DFT results

DFT-PBEsol gives Co21NiPt2 (Immm, no. 71) (at 6 GPa) an average volume per atom of 10.6 Å^3/atom. DFT-PBEsol predicts that AuPd2Te6 (P-31c, no. 163) has a density of states N(E) averaged over approximately E_F ± 0.4 eV of 0.504 states/eV per atom and an energy relative to the P-31m ordering with 67% unlike pairs of 2.014 meV per atom. DFT-HSE06 gives W2CoNi2Si4 (P3m1) a density of states N(E) averaged over approximately E_F ± 0.2 eV of 0.215 states/eV per atom. HSE06+D3(BJ) gives C34H20F4O2 (P-1, no. 2) (at 4.5 GPa) an average volume per atom of 8.2 Å^3/atom. In experiments on C34H20F4O2 (P-1) at ambient pressure, the volume is 10.09 Å³/atom (93 K, diffraction). r²SCAN+D3(BJ) predicts that Nb3S2Te4 (P3m1, no. 156) (at 4.5 GPa) has a lattice parameter a of 3.465 Å, a unit cell dimension c of 19.55 Å, a density of 6.973 g/cc, a mean nearest-neighbour distance of 2.663 Å and an average Nb-site bond length (6 nearest neighbors) of 2.665 Å. PET-OMat-S (machine-learned potential) predicts that Hf4ZnIn3 (I4/mmm) (remark: without LO-TO splitting) has a maximum zone-center phonon frequency (no LO-TO splitting) of 171 cm⁻¹. SCAN0 predicts that Ge3Mg4Se5Te2 (R3m, no. 160) has a theoretical minimum direct energy gap of 2.145 eV. DFT-HSE06 gives Hf3Ir2Nb3Ru4 (P4/mmm, no. 123) (on the lattice of Hf3Zr3Ru4Ir2) a theoretical energy band gap of 0.00 eV. r²SCAN+rVV10 gives fcc xenon an average volume per atom of 57.3 Å^3/atom. LAK gives InSSbTe2 (Cm, no. 8) a density of states N(E) averaged over approximately E_F ± 0.2 eV of 0.416 states/eV per atom. DFT-HSE06 predicts that La3Si2Zn4 (P-62m, no. 189) has an elastic modulus C33 of 127.9 GPa, an elastic modulus C44 of 62.39 GPa and a Poisson's ratio (Voigt–Reuss–Hill average) of 0.315. DFT-r2SCAN predicts that TiZn7 (Fm-3m, no. 225) has an average volume per atom of 14.7 Å^3/atom.